Computed values

1. rubidium hexaiodoplatinate (Fm-3m): HSE06@PBE computed band gap 1.12 eV; vs experimental value: optical gap = 1.33 eV (powder)
2. CZTSe (I-42m), -0.75% biaxial strain in the (100) plane: GGA-PBEsol computed band gap 0.00 eV; vs experimental value: unstrained Cu2ZnSnSe4 (I-4): band gap = 1.0 eV (direct)
3. ordered Mg0.25Cd0.25Zn0.5O (Cm): HSE06@PBE computed band gap 2.41 eV
4. As2 Ga3 Sb1 (P3m1), +2.25% shear strain between [11-20] and [1-100]: GGA-PBEsol computed band gap 0.00 eV